## rhombohedral Sc2Ru3Co [R-3m]
DFT-HSE06 results
remark: doubtful: the cells may be in different spin or electronic states, so their differences needn't come from the stated change
density of states within about 0.4 eV of the Fermi level: 0.466 states/eV per atom
spin polarisation near the Fermi level: -21.16 %
largest spin moment on one atom: 1.925 μB

## monoclinic PdAuSn8 [P2/c], 2:2 superlattice
DFT-r2SCAN results
formation energy: -0.1 eV per atom

## rock-salt manganese(II) oxide [Fm-3m]
DFT-r2SCAN results
remark: not the ground state
volume: 11 Å³ per atom
lab value: volume 10.98 Å³/atom (diffraction)

## tetragonal MgZrCo2Ni2 [P-4m2], 2:2 superlattice
HISS results
remark: doubtful: the cells may be in different spin or electronic states, so their differences needn't come from the stated change
density of states within about 0.4 eV of the Fermi level: 0.334 states/eV per atom
spin polarisation near the Fermi level: 5.22 %
largest spin moment on one atom: 1.611 μB

## monoclinic Ir3NiAu [P2/c], 2:2 superlattice
PET-OMat-S (machine-learned potential) results
shear modulus (Hill average): 105.7 GPa
Young's modulus (Hill average): 277.3 GPa
Poisson's ratio (Hill average): 0.311
longitudinal speed of sound in a polycrystal: 4.500 km/s
transverse speed of sound in a polycrystal: 2.355 km/s
elastic Debye temperature: 321.6 K

## Sc6Ru4FeCo [Pmmm], 1 + 1 superlattice
DFT-HSE06 results
density of states within about 0.4 eV of the Fermi level: 0.447 states/eV per atom
spin polarisation near the Fermi level: -22.70 %
largest spin moment on one atom: 2.968 μB

## orthorhombic ZrRhPdAg [Pmmm]
SCAN results
reflectance at 589 nm: 61.22 %
refractive index at 589 nm: 5.946
extinction coefficient at 589 nm: 3.617
refractive index at 193 nm: 1.148
extinction coefficient at 193 nm: 1.992

## orthorhombic Zr2Mn2Co2SnPb [Pmn2_1], 2:2 superlattice
DFT-r2SCAN results
remark: doubtful: the cells may be in different spin or electronic states, so their differences needn't come from the stated change
calculated band gap: 0.0 eV

## monoclinic RbAlAs [C2/m]
DFT (LDA) results
remark: doubtful: it includes the strain energy of another functional's geometry
formation energy: -0.5 eV per atom

## rhombohedral YNiCuCd [R3m]
DFT-r2SCAN results
density: 7.388 g/cm³
mean distance to the nearest neighbour: 2.652 Å
lattice constant a: 4.447 Å
lattice constant c: 12.74 Å
mean distance from Cd to its 6 nearest neighbours: 2.640 Å

## orthorhombic Ba2Ag4Zn2SiGe [Pmn2_1], 2:2 superlattice
r2SCAN+SOC results
density of states within about 0.4 eV of the Fermi level: 0.332 states/eV per atom

## triclinic MgMnMo2O8 [P-1], 2:2 superlattice
SCAN+rVV10 results
remark: not the ground state; doubtful: it includes the strain energy of another functional's geometry
formation energy: -2.4 eV per atom

## trigonal YCu3AsP [P3m1], 1:1 superlattice
DFT-HSE06 results
remark: doubtful: it includes the strain energy of another functional's geometry
formation energy: -0.7 eV per atom

## MnFe2Si [Fm-3m]
DFT (LDA) results
density of states within about 0.4 eV of the Fermi level: 0.905 states/eV per atom
largest spin moment on one atom: 2.267 μB

## Sc3InSe3S3 [R3], 2 + 2 superlattice
DFT-PBEsol results
hole mass (harmonic mean over directions): 0.469 m_e

## orthorhombic LaZr2Si [Cmcm]
DFT-HSE06 results
calculated band gap: 0.0 eV